DFT results

PBE+D3(BJ) gives Sb2OTe2 [C2/m] an atomic volume of 26 Å³/atom. PET-OMat-S+D3(BJ) (machine-learned potential) predicts that Hf2ZrS4Se2 [Cm] has an atomic volume of 23 Å³/atom. DFT-PBE predicts that YSc5N6 [C2/m] has an atomic volume of 12 Å³/atom. DFT-PBEsol predicts that MnP-type NiSi [Pnma] has an atomic volume of 12 Å³/atom. As measured, it has a volume of 12.10 Å³/atom (diffraction). PET-MAD-S 1.6 (machine-learned potential) gives HfZr3CN3 [Amm2] an atomic volume of 12 Å³/atom. GFN1-xTB (tight binding) gives SnPbSi2Ge4 [Cm] an atomic volume of 26 Å³/atom. DFT-PBE predicts that Sc4HfZrO10 [Amm2] has an atomic volume of 14 Å³/atom. DFT-PBEsol predicts that cadmium orthostannate (Cd2SnO4) [Pbam] has an atomic volume of 13 Å³/atom. Measurements on it find a volume of 12.51 Å³/atom (diffraction). MACE-MPA-0 (machine-learned potential) predicts that MnFe2Ni3 [Pmmm] has an atomic volume of 12 Å³/atom. SevenNet-0 (machine-learned potential) predicts that Ti2V2Mn2FeCo [P4mm] has an atomic volume of 12 Å³/atom. AM05 gives C [Fd-3m] an atomic volume of 6 Å³/atom. As measured, it has a volume of 5.67 Å³/atom (303 K, diffraction). DFT-PBE gives KTiS2 [R-3m] an atomic volume of 21 Å³/atom.